DFT results

Formula, Space group, Case, Method, Remark, Result, experimental value
ordered Sn₀.₂Si₀.₈C, P3m1, -, GFN1-xTB (tight binding), -, min. optical phonon freq. at Γ (imag. as negative) 88.59 cm-1, -
FeLa₂NaO₆, R3̄, -, HSE06, -, largest single-site spin moment (m_max) 2.815 μ_B, -
H₃TeCCl₃, P2₁/c, -1% uniaxial strain along [010], HSE06@PBE, -, computed electronic band gap 4.04 eV, -
ordered Mg₀.₂₅Cd₀.₅Zn₀.₂₅O, P3m1, -, PBEsol, -, atomic volume 14.0 Å³ per atom, -
CrF₈Na₅, R3̄m, -, r2SCAN, -, net spin moment 0.21 μ_B/atom, -
AsLi₂O₆Ta, R3, -, PBE, -, formation energy -2.09 eV/atom, -
Br₆CrFe, -, 2D form, PBEsol, -, net spin moment 0.25 μ_B/atom, -
CdO₂Sn, P2₁/m, -, PBE+D3(BJ), -, conduction-band effective mass 0.42 m0, -
ordered In₀.₅Ga₀.₅Sb, Cm, Cm order with 54% unlike pairs, r2SCAN+D3(BJ), doubtful: it includes the strain energy of another functional's geometry, formation energy -0.17 eV/atom, -
ordered Sc₀.₂₅Al₀.₇₅N, Pm, -, PBEsol, -, conduction-band effective mass 0.33 m0, -
cubic perovskite CoO₃Sr, -, -2.4% biaxial strain in the (001) plane, LDA, -, net spin moment 0.50 μ_B/atom, "unstrained CoO3Sr (cubic perovskite, Pm-3m): saturation moment per atom = 0.5 μB"
BiSbSe₃, -, "2D form, -1.2% biaxial strain in its plane", r2SCAN, doubtful, VBM depth below vacuum 5.85 eV, -
Hf3SnO8, P-4m2, on the lattice of Hf3TiO8, r2SCAN, -, computed minimum vertical band gap 3.258 eV, -
Ca₂LaPSi, P4mm, -, LAK, -, formation energy -0.49 eV/atom, -
C₅Nb₅Ta, Cm, -, PBE, -, mean distance between the tantalum site and the 5 closest atoms 2.200 Å, -
AgIn₂Sn₂, I4mm, -0.75% biaxial strain in the (001) plane, PBE+D3(BJ), -, electronic density of states near the Fermi level (within about 0.2 eV) 0.457 states/eV per atom; strain energy per atom 0.524 meV/atom; half-trace of the in-plane stress tensor (compression negative) -0.276 GPa, -